{"compound": "Sc6WO12", "space_group": "R-3, no. 148", "method": "AM05", "one-third of the trace of the high-frequency dielectric tensor": 5.317, "long-wavelength index of refraction (isotropic average)": 2.306, "birefringence n_∥ − n_⊥ relative to the optic axis": -0.055}
{"compound": "HfGaAl2", "space_group": "P4/mmm, no. 123", "method": "optB88-vdW", "remark": "doubtful", "mean Fermi speed [10⁵ m/s]": 7.423}
{"compound": "anatase titania", "system": "(100) biaxial strain, ε = -1%", "method": "r2SCAN meta-GGA", "frequency of the lowest Γ-point optical mode (negative values denote imaginary frequencies) [cm^-1]": 147.2, "lattice thermal conductivity (κ_xx + κ_yy + κ_zz)/3 at 300 K [W m-1 K-1]": 12.41, "lattice thermal conductivity perpendicular to the c axis at 300 K [W m-1 K-1]": 14.94, "c-axis phonon thermal conductivity κ_ph at T = 300 K [W m-1 K-1]": 7.346, "lattice thermal conductivity (κ_xx + κ_yy + κ_zz)/3 at 300 K with one isotope per element [W m-1 K-1]": 12.46, "expt.": "TiO2 (I41/amd): thermal conductivity = 13.9 W/(m K) (film, 345 nm, in the basal plane, 295 K, beam-offset time-domain thermoreflectance), thermal conductivity = 4.3 W/(m K) (film, 345 nm, along c, 295 K, time-domain thermoreflectance); TiO2 (anatase, I41/amd): thermal conductivity = 5.7 W/(m K) (300 nm polycrystalline sputtered film, through-thickness, electrical conductivity below 3 S/m, pulsed light heating thermoreflectance)"}
{"compound": "Cu3In2Ge", "space_group": "P6/mmm, no. 191", "method": "DFT (PBEsol)", "enthalpy of formation [eV/atom]": 0.05}
{"compound": "InGaPAs", "space_group": "R3m, no. 160", "system": "(0001) biaxial strain, ε = -3%", "method": "HSE06 hybrid DFT", "calculated energy gap [eV]": 0.86}
{"compound": "MgLa3Y2", "space_group": "P4/mmm, no. 123", "method": "HSE06 hybrid DFT", "D(E) averaged from about 0.2 eV below to about 0.2 eV above E_F [states/eV per atom]": 1.022}
{"compound": "cinnabar-type HgSe", "space_group": "P3121", "system": "on the lattice of CdSe", "method": "HSEsol", "maximum phonon frequency at Γ (simulation cell) [cm^-1]": 225.3}
{"compound": "Sc2AuAg3", "space_group": "P4mm, no. 99", "method": "r2SCAN meta-GGA", "lattice parameter along the a axis [Å]": 3.537, "cell length c [Å]": 8.862, "density [g/cm^3]": 9.142, "mean nearest-neighbour distance [Å]": 2.872}
{"compound": "HfTiMoCu", "space_group": "F-43m, no. 216", "method": "r2SCAN meta-GGA", "lattice parameter along the a axis [Å]": 6.371, "density [g/cm^3]": 9.909, "mean nearest-neighbour distance [Å]": 2.759}
{"compound": "Ga7PAs5Sb", "space_group": "R3m, no. 160", "method": "PET-OMat-S (machine-learned potential)", "average volume per atom [A^3/atom]": 24.2}
{"compound": "In5Al2P4As3", "space_group": "R3m", "system": "+1.6% biaxial strain in the (0001) plane", "method": "PET-OMAD-S+D3(BJ) (machine-learned potential)", "remark": "without LO-TO splitting", "maximum zone-center phonon frequency (no LO-TO splitting) [cm^-1]": 437}
{"compound": "PtCu2", "space_group": "P-3m1, no. 164", "method": "PBEsol+SOC", "average volume per atom [A^3/atom]": 12.8}
{"compound": "MnRh2Al", "space_group": "Fm-3m", "method": "vdW-DF2", "remark": "without LO-TO splitting", "maximum zone-center phonon frequency (no LO-TO splitting) [cm^-1]": 257}
{"compound": "VCuAu2", "space_group": "I-4m2, no. 119", "method": "DFT (PBEsol)", "remark": "not the ground state", "enthalpy of formation [eV/atom]": 0.07}
{"compound": "CoPt", "space_group": "Pmma, no. 51", "method": "r2SCAN meta-GGA", "frequency of the lowest Γ-point optical mode (negative values denote imaginary frequencies) [cm^-1]": 70.44}
{"compound": "TiPd3Si8", "space_group": "Pm-3m", "system": "on the lattice of NiPd3Si8", "method": "HSE06 hybrid DFT", "calculated energy gap [eV]": 0.00}
{"compound": "CsLiZnS2", "space_group": "I-4m2, no. 119", "method": "DSH", "calculated minimum direct band gap [eV]": 4.767}
{"compound": "AgIn3As2S2", "space_group": "P-4m2", "method": "optPBE-vdW", "frequency of the lowest Γ-point optical mode (negative values denote imaginary frequencies) [cm^-1]": 32.68}
{"compound": "CaAu2Si", "space_group": "R-3m", "method": "HSE12s", "calculated energy gap [eV]": 0.00}
{"compound": "L10 AuCu", "space_group": "P4/mmm, no. 123", "system": "uniaxial [001] strain of -2.4%", "method": "r2SCAN meta-GGA", "frequency of the lowest Γ-point optical mode (negative values denote imaginary frequencies) [cm^-1]": 143.4}
{"compound": "Li3WO3F3", "space_group": "R3, no. 146", "method": "DFT (PBEsol)", "directional harmonic mean hole mass ⟨1/m_h*⟩⁻¹ [mₑ]": 3.494, "polycrystalline shear modulus in the Voigt-Reuss-Hill approximation [GPa]": 34.70, "VRH Young's modulus [GPa]": 88.11, "C11 [GPa]": 118.9, "C12 [GPa]": 40.92}
{"compound": "CsRb4Cl5", "space_group": "Immm", "method": "DFT (PBEsol)", "ε_s": 5.7}
{"compound": "Ge5S2Se2Te", "space_group": "R3m, no. 160", "method": "DFT (PBEsol)", "remark": "doubtful: it relaxed to a cell whose proportions differ from the given one's by over 8%", "enthalpy of formation [eV/atom]": -0.22}
{"compound": "HfIr4Al3", "space_group": "P4/mmm, no. 123", "method": "DFT (PBEsol)", "incompressibility [GPa]": 240}
{"compound": "LaTi2CoIr", "space_group": "Cmcm, no. 63", "method": "MACE-MPA-0 (machine-learned potential)", "frequency of the lowest Γ-point optical mode (negative values denote imaginary frequencies) [cm^-1]": 67.73}
{"compound": "Hg6S2TeSe3", "space_group": "P1, no. 1", "method": "r2SCAN+D3(BJ)-ATM", "average volume per atom [A^3/atom]": 28.9}
{"compound": "SrMg2Hf2O7", "space_group": "I4/mmm", "method": "r2SCAN meta-GGA", "remark": "doubtful: two programs disagree under PBEsol", "enthalpy of formation [eV/atom]": -3.39}
{"compound": "CuHg2AlSeS3", "space_group": "Cm, no. 8", "method": "PET-OMAD-S (machine-learned potential)", "incompressibility [GPa]": 67}
{"compound": "TaNbGe", "space_group": "Fmmm", "system": "-2% uniaxial strain along [001]", "method": "PBEsol+DMFT", "maximum dynamically screened moment of a d shell in the paramagnetic state [μB]": 0.048, "largest instantaneous d-shell magnetic moment [μB]": 1.729, "quasiparticle mass renormalization": 1.052}
{"compound": "BaSrCdSb2", "space_group": "Cm, no. 8", "method": "PBEsol+D3(BJ)", "directional harmonic mean hole mass ⟨1/m_h*⟩⁻¹ [mₑ]": 0.209, "ΔH_mix relative to Ba2CdSb2 (Cmc21) and Sr2CdSb2 (Cmc21) [meV per atom]": 5.254}
{"compound": "FeAl", "space_group": "Imma", "system": "+3% biaxial strain in the (001) plane", "method": "r2SCAN+SOC", "magnetic moment [μB per atom]": 1.14}
{"compound": "LiNaGa2S4", "space_group": "I-4, no. 82", "method": "TM", "average volume per atom [A^3/atom]": 21.1}